fluorite-type nickel disilicide, -2.4% (110) biaxial strain / PBEsol / volume per atom 12.8 Å3/atom [experimental value: unstrained NiSi2 (Fm-3m): volume 13.17 Å³/atom (diffraction)]
SnSi4Ge11 (Pm) / GFN1-xTB (tight binding) / volume per atom 24.1 Å3/atom
Na2La2Ti3O10 (I4/mmm), +1.5% (001) biaxial strain / PBEsol / volume per atom 12.5 Å3/atom [experimental value: unstrained Na2La2Ti3O10 (I4/mmm): volume 12.36 Å³/atom (diffraction)]
titanium orthosilicate (P63mc) / rigid-ion Morse (force field) / volume per atom 20.0 Å3/atom
Si8C7Ge (Pm), +1% (001) biaxial strain / PET-OMAD-S (machine-learned potential) / volume per atom 11.6 Å3/atom
InFeSe2 (I4/mcm) / MACE-MPA-0 (machine-learned potential) / volume per atom 24.0 Å3/atom
TaNbN2 (C2), -1% (010) biaxial strain / PBE / volume per atom 11.4 Å3/atom
bcc tin (Im-3m) / PBEsol / volume per atom 26.3 Å3/atom [experimental value: Sn (I41/amd): volume 27.05 Å³/atom (diffraction)]
lithium trisulfide (Cmc21) / PET-MAD-S 1.6 (machine-learned potential) / volume per atom 18.9 Å3/atom
beta-tellurium trioxide, at 15 GPa / r2SCAN+rVV10 / volume per atom 10.2 Å3/atom [experimental value: TeO3 (R-3c) at ambient pressure: volume 11.27 Å³/atom (diffraction)]
BaMnPAs (I4/mmm), -0.8% (110) biaxial strain / PBEsol / volume per atom 21.9 Å3/atom
Mn2ZrTiO6 (R3) / PBE (remark: not the ground state) / volume per atom 11.7 Å3/atom
TaRuCoNi (F-43m) / PBEsol / volume per atom 13.1 Å3/atom
SnSi11 (R3) / r²SCAN / volume per atom 21.2 Å3/atom
AuCuIn2Sn4 (P-3m1), -1.6% (10-10) biaxial strain / r²SCAN / volume per atom 24.6 Å3/atom
Ga5AlN6 (P31m) / PBE / volume per atom 11.6 Å3/atom
Mg3Zn2O5 (R-3m), at 2 GPa / PET-MAD-S 1.6 (machine-learned potential) / volume per atom 9.4 Å3/atom
Tl3AsSe2S (Cm), +2.25% (001) biaxial strain / RPBE / volume per atom 37.2 Å3/atom
WMoSe2Te2 (P3m1), -0.8% uniaxial strain along [1-100] / PBE+D3(BJ) / volume per atom 21.8 Å3/atom
In5P2As2Sb (Imm2), -3% (001) biaxial strain / PET-OMAD-S+D3(BJ) (machine-learned potential) / volume per atom 26.6 Å3/atom
Cu2ZnSnSe4 (I-42m), +0.5% biaxial strain in the (100) plane / PBE / volume per atom 24.0 Å3/atom [experimental value: unstrained Cu2ZnSnSe4 (I-42m): volume 22.93 Å³/atom (diffraction)]
NaCrN2 (I-42d) / SevenNet-l3i5 (machine-learned potential) / volume per atom 13.5 Å3/atom
LaCo3Si2 (P6/mmm) / WC / volume per atom 14.1 Å3/atom
niobium phosphide (I41md), ε_[001] = -2%, uniaxial / LDA / volume per atom 15.4 Å3/atom
Bi2SbS3 (P-3m1) / LDA / volume per atom 23.0 Å3/atom
Cu2GaAlS4 (I-4) / PBE / volume per atom 19.0 Å3/atom
TiMo2NiSi4 (Pm) / SevenNet-0 (machine-learned potential) (remark: doubtful: it relaxed to a cell whose proportions differ from the given one's by over 8%) / volume per atom 13.8 Å3/atom
Ir4Cd (R-3m) / PET-OMat-S (machine-learned potential) / volume per atom 15.4 Å3/atom
HfZrNbN3 (Imm2), +0.8% (001) biaxial strain / PET-OMAD-S (machine-learned potential) / volume per atom 11.3 Å3/atom
WVO4 (P21/c), AFM stacking of FM (001) layers / vdW-DF-cx / volume per atom 10.5 Å3/atom
In2GaAlS6 (P-6m2) / MACE-MPA-0+D3(BJ) (machine-learned potential) / volume per atom 20.6 Å3/atom
HgZnTe2 (P-4m2) / LDA / volume per atom 30.5 Å3/atom